| Compound | Space group | System | Method | Volume [Å³/atom] | experiment |
|---|---|---|---|---|---|
| CaSO4 | F-43m | at 2 GPa | PET-OMat-S (machine-learned potential) | 24.8 | CaSO4 (Cmcm) at ambient pressure: volume = 12.73 Å³/atom (diffraction) |
| ordered Ga0.2Al0.8As | R3m | - | GGA-PBEsol | 22.9 | - |
| InAl2Sb3 | I-4m2 | - | r²SCAN | 31.3 | - |
| wurtzite AlN | P63mc | - | DFT-LDA | 10.3 | volume = 10.43 Å³/atom (diffraction) |
| AlB2As3 | Cmc2_1 | under 16 GPa pressure | r²SCAN | 14.6 | - |
| SrRu2ZrO6 | Fm-3m | - | GGA-PBEsol | 11.6 | - |
| AgO4I | I-42m | - | revPBE+D3(BJ) | 16.6 | AgO4I (I41/a): volume = 14.51 Å³/atom (diffraction) |
| wurtzite gallium(III) antimonide | - | biaxial ε_∥ = +0.5%, (0001) plane | r²SCAN | 28.9 | - |